{"formula": "CdNaSb", "sg": "Pnma", "case": "+2.4% biaxial strain in the (100) plane", "xc": "PBEsol", "volume [Å³ per atom]": 27.1}
{"formula": "ZrN", "sg": "P63/mmc", "xc": "PBEsol", "volume [Å³ per atom]": 11.9, "observed": "ZrN (Fm-3m): volume 11.99 Å³/atom (diffraction)"}